Relaxed structures from a DFT study of interstitial Ta in As2Te3 (C2/m)

They can include metastable forms and reference structures, such as a clean host or a free molecule. Learned potentials proposed many of the starting structures, and made any amorphous part.

A periodic cell (As20TaTe30, charge +3, net moment 2 μB), relaxed in HSE06:
51
Lattice="-0.8559 0 9.9521 7.3066 -10.0542 0.0239 7.3066 10.0542 0.0239" pbc="T T T"
Te 5.312 -1.991 0.277
Te 5.362 -5.91 0.358
Te 5.363 1.927 0.361
Te 12.869 0.141 0.525
Te 5.561 5.925 0.507
Ta 11.091 -1.991 0.74
As 2.8 -1.988 1.412
As 2.834 1.895 1.382
As 10.142 4.179 1.407
As 9.998 -4.34 1.533
As 9.988 0.352 1.533
Te 7.47 -8.042 2.798
Te 7.475 4.059 2.804
Te 7.484 8.062 2.777
Te 7.657 -3.962 2.889
Te 7.656 -0.022 2.897
Te 3.617 -4.009 3.333
Te 3.613 0.029 3.337
Te 10.961 1.982 3.403
Te 3.645 4.086 3.392
Te 11.3 -1.992 3.513
As 1.147 0.007 4.218
As 8.46 6.069 4.244
As 8.499 -6.139 4.335
As 8.79 -1.994 4.314
As 8.515 2.161 4.338
As 5.3 -6.032 5.743
As 5.22 -1.99 5.696
As 5.317 2.044 5.747
As 12.746 0.102 5.821
As 5.439 5.968 5.796
Te 2.831 2.152 6.528
Te 10.245 -4.028 6.62
Te 2.755 -1.99 6.552
Te 10.243 0.045 6.614
Te 10.121 3.921 6.558
Te 6.244 -3.982 7.151
Te 6.251 -0.007 7.161
Te 6.329 -7.926 7.303
Te 6.336 3.946 7.305
Te 6.315 8.06 7.274
As 10.97 -1.989 8.14
As 3.552 -3.946 8.536
As 3.559 -0.035 8.539
As 10.98 2.132 8.69
As 3.676 3.936 8.664
Te 8.014 -2.002 9.357
Te 8.382 -6.023 9.611
Te 1.044 0.024 9.604
Te 8.38 2.035 9.613
Te 8.348 6.05 9.632

A periodic cell (As20TaTe30, charge +3), relaxed in HSE06:
51
Lattice="-0.8559 0 9.9521 7.3066 -10.0542 0.0239 7.3066 10.0542 0.0239" pbc="T T T"
Te 5.34 -1.993 0.248
Te 5.331 -5.929 0.338
Te 5.332 1.946 0.332
Te 5.51 5.89 0.532
Te 12.813 0.195 0.58
Ta 11.084 -1.993 0.699
As 2.837 -1.991 1.402
As 2.829 1.902 1.404
As 10.135 4.173 1.432
As 9.963 -4.328 1.513
As 9.955 0.34 1.524
Te 7.564 8.062 2.793
Te 7.546 -8.021 2.91
Te 7.543 4.049 2.909
Te 7.694 -3.965 2.96
Te 7.686 -0.015 2.966
Te 3.694 -4.024 3.327
Te 3.692 0.041 3.329
Te 11.055 1.949 3.347
Te 3.756 4.123 3.319
Te 11.365 -1.984 3.491
As 1.254 -0.017 4.277
As 8.565 6.091 4.307
As 8.648 -6.087 4.417
As 8.873 -1.993 4.402
As 8.638 2.114 4.418
As 5.263 -6.04 5.732
As 5.164 -1.995 5.712
As 12.641 0.076 5.684
As 5.271 2.047 5.723
As 5.326 5.996 5.657
Te 2.691 -1.992 6.549
Te 2.79 2.122 6.548
Te 10.142 -3.996 6.605
Te 10.153 0.019 6.603
Te 10.087 3.943 6.576
Te 6.358 8.059 7.089
Te 6.187 -3.999 7.18
Te 6.189 0.01 7.179
Te 6.273 3.996 7.245
Te 6.277 -7.979 7.258
As 11.008 -1.989 8.128
As 3.526 -3.967 8.558
As 3.531 -0.021 8.557
As 3.622 3.935 8.612
As 10.938 2.119 8.657
Te 8.023 -1.997 9.324
Te 8.341 -6.059 9.6
Te 1.025 0.008 9.648
Te 8.345 2.065 9.611
Te 8.33 6.064 9.673

A periodic cell (As20TaTe30, charge +3), relaxed in HSE06:
51
Lattice="-0.8559 0 9.9521 7.3066 -10.0542 0.0239 7.3066 10.0542 0.0239" pbc="T T T"
Te 5.431 -2.011 0.284
Te 5.335 6.022 0.336
Te 5.383 -5.881 0.441
Te 12.645 0.009 0.357
Te 5.385 1.863 0.443
As 2.831 -2.01 1.331
As 10.234 -4.35 1.385
As 10.236 0.328 1.386
As 2.813 1.836 1.383
As 10.117 4.197 1.403
Ta 8.972 -2.01 2.154
Te 7.461 8.043 2.446
Te 7.34 -8.119 2.493
Te 7.341 4.097 2.494
Te 7.224 -3.903 2.98
Te 7.226 -0.117 2.981
Te 3.435 -4.038 3.406
Te 3.434 0.018 3.409
Te 10.74 2.012 3.376
Te 3.428 4.02 3.355
Te 11.382 -2.011 3.458
As 8.229 -6.142 4.041
As 0.906 -0.03 4.024
As 8.235 2.12 4.039
As 8.215 6.064 4.049
As 9.42 -2.012 5.085
As 5.381 -6.034 5.791
As 5.442 -2.01 5.754
As 5.384 2.012 5.794
As 12.605 0.018 5.888
As 5.301 6.016 5.865
Te 2.95 -2.009 6.532
Te 2.9 2.046 6.572
Te 10.203 3.986 6.596
Te 10.098 -4.113 6.658
Te 10.097 0.092 6.659
Te 6.261 -8.038 7.341
Te 6.369 -4.024 7.261
Te 6.372 0.001 7.262
Te 6.265 4.016 7.344
Te 6.264 8.044 7.326
As 3.643 -3.916 8.516
As 3.645 -0.108 8.513
As 10.822 -2.011 8.615
As 3.626 3.71 8.644
As 10.934 2.32 8.667
Te 8.169 -2.015 9.395
Te 1.1 -0.053 9.524
Te 8.402 6.085 9.547
Te 8.364 -6.074 9.608
Te 8.363 2.053 9.607

A periodic cell (As20TaTe30, charge -3), relaxed in HSE06:
51
Lattice="-0.8559 0 9.9521 7.3066 -10.0542 0.0239 7.3066 10.0542 0.0239" pbc="T T T"
Te 5.721 6.036 0.311
Te 4.943 -6.07 0.394
Te 4.858 -2.041 0.413
Te 5.41 2.082 0.545
Te 12.693 -0.062 0.662
As 2.367 -1.652 1.228
As 9.776 3.667 1.378
As 2.72 2.235 1.517
As 10.068 -3.979 1.611
As 9.995 -0.214 1.558
Te 7.422 -4.004 1.793
Te 7.248 -7.886 2.504
Te 7.167 -0.164 2.485
Te 4.263 -3.873 3.114
Te 6.972 3.95 3.071
Te 6.925 8.124 3.148
Te 3.278 -0.021 3.275
Te 10.565 1.955 3.356
Te 10.397 -2.044 3.641
Te 3.196 4.072 3.601
As 0.742 0.197 4.074
As 7.98 1.81 4.077
Ta 6.564 -4.058 4.394
As 8.024 -6.3 4.55
As 7.887 -1.737 4.585
As 9.226 5.998 4.989
As 6.695 6.076 5.41
As 5.158 -6.126 5.527
As 5.566 1.785 5.883
As 12.94 0.257 5.973
Te 2.773 -2.065 6.433
Te 10.94 -3.966 6.476
As 5.412 -2.762 6.52
Te 10.416 0.03 6.548
Te 9.93 3.957 6.455
Te 3.019 1.974 6.598
Te 8.129 -4.033 6.724
Te 6.673 3.805 7.2
Te 6.737 8.227 7.217
Te 6.216 -7.617 7.439
Te 6.276 -0.293 7.405
As 3.264 -4.039 8.64
As 11.221 -2.1 8.627
As 3.896 4.132 8.604
As 3.594 0.308 8.684
As 10.9 1.719 8.79
Te 8.621 -5.941 9.526
Te 8.659 -2.083 9.498
Te 0.941 0.302 9.478
Te 8.089 6.005 9.492
Te 8.25 1.769 9.56

A periodic cell (As20TaTe30, charge +5), relaxed in DD-RSH-CAM:
51
Lattice="-0.8559 0 9.9521 7.3066 -10.0542 0.0239 7.3066 10.0542 0.0239" pbc="T T T"
Te 5.37 -5.906 0.35
Te 5.318 -2.011 0.287
Te 5.368 1.884 0.343
Te 12.918 0.098 0.444
Te 5.616 5.94 0.405
Ta 11.156 -2.015 0.77
As 2.779 -2.015 1.409
As 2.828 1.846 1.372
As 10.133 4.179 1.392
As 10.036 -4.384 1.518
As 10.048 0.362 1.511
Te 7.418 -8.064 2.734
Te 7.408 4.041 2.712
Te 7.448 8.042 2.705
Te 7.652 -3.998 2.824
Te 7.647 -0.022 2.806
Te 3.575 -4.031 3.355
Te 3.585 0.002 3.354
Te 3.633 4.044 3.434
Te 11.27 -2.005 3.532
Te 10.925 1.992 3.458
As 1.089 -0.018 4.193
As 8.384 6.041 4.211
As 8.448 -6.165 4.334
As 8.735 -2.005 4.293
As 8.427 2.135 4.312
As 5.376 -6.037 5.716
As 5.284 -2.014 5.673
As 5.351 2.013 5.699
As 12.761 0.067 5.824
As 5.439 5.966 5.791
Te 2.809 -2.015 6.512
Te 2.83 2.116 6.476
Te 10.158 3.913 6.501
Te 10.216 -4.073 6.563
Te 10.229 0.064 6.562
Te 6.274 -4.006 7.193
Te 6.262 -0.01 7.181
Te 6.347 -7.957 7.318
Te 6.33 3.929 7.301
Te 6.142 8.04 7.44
As 10.819 -2.006 8.114
As 3.581 -3.943 8.509
As 3.575 -0.087 8.507
As 10.964 2.177 8.609
As 3.65 3.856 8.585
Te 8.047 -2 9.378
Te 8.376 -6.071 9.603
Te 1.039 -0.015 9.581
Te 8.383 2.045 9.594
Te 8.349 6.041 9.6

A periodic cell (As20TaTe30, charge +4, net moment 1 μB), relaxed in DD-RSH-CAM:
51
Lattice="-0.8559 0 9.9521 7.3066 -10.0542 0.0239 7.3066 10.0542 0.0239" pbc="T T T"
Te 5.347 -1.992 0.277
Te 5.365 -5.908 0.365
Te 5.367 1.924 0.365
Te 12.89 0.133 0.519
Te 5.587 5.938 0.49
Ta 11.124 -1.995 0.755
As 2.823 -1.99 1.427
As 2.826 1.896 1.392
As 10.13 4.176 1.415
As 10.005 -4.341 1.534
As 10.006 0.351 1.534
Te 7.46 -8.047 2.797
Te 7.459 4.065 2.799
Te 7.498 8.061 2.759
Te 7.651 -3.962 2.877
Te 7.649 -0.021 2.877
Te 3.637 -4.02 3.362
Te 3.635 0.037 3.366
Te 10.981 1.978 3.436
Te 3.672 4.09 3.419
Te 11.308 -1.99 3.53
As 1.153 -0.004 4.243
As 8.783 -1.991 4.343
As 8.463 6.076 4.268
As 8.496 -6.122 4.356
As 8.501 2.138 4.353
As 5.323 -6.033 5.724
As 5.211 -1.992 5.681
As 5.321 2.049 5.718
As 12.741 0.073 5.786
As 5.435 6.001 5.762
Te 2.813 2.146 6.531
Te 10.219 -4.037 6.587
Te 2.74 -1.992 6.552
Te 10.216 0.058 6.583
Te 10.117 3.923 6.553
Te 6.235 -3.989 7.176
Te 6.234 0.006 7.173
Te 6.334 -7.945 7.31
Te 6.336 3.958 7.304
Te 6.235 8.063 7.353
As 10.9 -1.988 8.134
As 3.568 -3.947 8.534
As 3.57 -0.035 8.532
As 10.97 2.159 8.647
As 3.667 3.911 8.621
Te 8.068 -1.99 9.294
Te 8.373 -6.042 9.604
Te 1.042 0.01 9.618
Te 8.37 2.053 9.607
Te 8.348 6.062 9.643

A periodic cell (As20TaTe30, charge +3), relaxed in DD-RSH-CAM with forces of up to 0.12 eV/Å left:
51
Lattice="-0.8559 0 9.9521 7.3066 -10.0542 0.0239 7.3066 10.0542 0.0239" pbc="T T T"
Te 5.336 -1.991 0.233
Te 5.326 -5.93 0.327
Te 5.324 1.946 0.325
Te 5.526 5.885 0.538
Te 12.83 0.194 0.577
Ta 11.076 -1.992 0.689
As 2.807 -1.989 1.421
As 2.78 1.935 1.391
As 10.088 4.134 1.415
As 9.902 -4.287 1.54
As 9.898 0.301 1.546
Te 7.594 8.058 2.867
Te 7.572 -8.008 2.964
Te 7.686 -3.953 3.004
Te 7.683 -0.032 3.01
Te 7.574 4.03 2.965
Te 3.758 -4.028 3.294
Te 3.754 0.046 3.299
Te 11.114 1.939 3.308
Te 3.806 4.131 3.283
Te 11.388 -1.987 3.484
As 1.339 -0.018 4.34
As 8.889 -1.996 4.448
As 8.652 6.086 4.37
As 8.726 -6.123 4.486
As 8.724 2.142 4.483
As 5.346 5.99 5.63
As 5.219 -6.045 5.689
As 5.084 -1.992 5.658
As 12.661 0.082 5.653
As 5.217 2.062 5.676
Te 2.595 -1.991 6.518
Te 2.727 2.138 6.517
Te 10.032 3.931 6.545
Te 10.161 -3.994 6.606
Te 10.172 0.017 6.602
Te 6.146 -3.994 7.133
Te 6.144 0.014 7.127
Te 6.397 8.058 7.067
Te 6.268 -7.962 7.243
Te 6.261 3.978 7.233
As 11.068 -1.99 8.141
As 3.505 -3.974 8.568
As 3.506 -0.011 8.571
As 3.641 3.992 8.637
As 10.952 2.07 8.67
Te 8.059 -1.987 9.233
Te 8.316 -6.021 9.612
Te 8.317 2.027 9.614
Te 0.972 0.019 9.653
Te 8.283 6.053 9.681

A periodic cell (As20TaTe30, charge +1), relaxed in DD-RSH-CAM:
51
Lattice="-0.8559 0 9.9521 7.3066 -10.0542 0.0239 7.3066 10.0542 0.0239" pbc="T T T"
Te 5.411 -6.074 0.291
Te 5.391 -1.965 0.284
Te 12.773 0.058 0.343
Te 5.468 1.954 0.293
Te 5.526 6.031 0.281
As 10.31 -4.015 1.003
As 2.853 -2.006 1.416
As 10.27 -0.008 1.524
As 2.984 2.033 1.513
As 10.194 4.011 1.482
Te 7.073 -4.02 2.497
Te 7.602 -7.987 2.805
Te 7.595 -0.046 2.82
Te 7.626 3.956 2.815
Te 7.61 8.096 2.804
Te 3.685 -4.025 3.42
Te 3.805 0.034 3.373
Te 11.119 1.972 3.393
Te 4.026 3.881 3.431
Te 11.318 -1.86 3.476
Ta 9.731 -4.017 3.591
As 1.327 0.05 4.263
As 8.651 1.96 4.307
As 8.535 6.035 4.295
As 7.842 -5.745 4.356
As 7.841 -2.295 4.36
As 5.205 1.96 5.649
As 5.108 -6.029 5.706
As 5.107 -2.019 5.704
As 12.587 0.038 5.725
As 5.453 6.039 5.8
Te 10.204 -4.017 6.412
Te 2.634 -2.005 6.644
Te 10.116 -0.054 6.61
Te 2.754 2.062 6.593
Te 9.941 4.001 6.674
Te 6.211 -7.98 7.212
Te 6.152 -4.023 7.159
Te 6.19 -0.051 7.183
Te 6.277 3.918 7.245
Te 6.305 8.122 7.295
As 3.477 -0.024 8.485
As 10.791 2.031 8.516
As 3.728 3.842 8.516
As 3.607 -4.022 8.624
As 11.057 -1.834 8.57
Te 8.461 -6.074 9.612
Te 8.464 -1.963 9.6
Te 1.036 0.041 9.699
Te 8.35 1.967 9.726
Te 8.366 6.018 9.769
